{"compound": "Cs3Mg2SnCl9", "space_group": "P-3m1", "method": "r2SCAN+rVV10", "volume [Å³/atom]": 28}
{"compound": "selenium", "space_group": "#55", "measured": "Se (P21/c): volume = 30.13 Å³/atom (diffraction)", "method": "r2SCAN+rVV10", "volume [Å³/atom]": 25}
{"compound": "Ni2PtSn4", "space_group": "R-3m", "method": "r2SCAN", "volume [Å³/atom]": 19}
{"compound": "NiMgGe2O6", "space_group": "#14", "method": "r2SCAN+U", "volume [Å³/atom]": 11}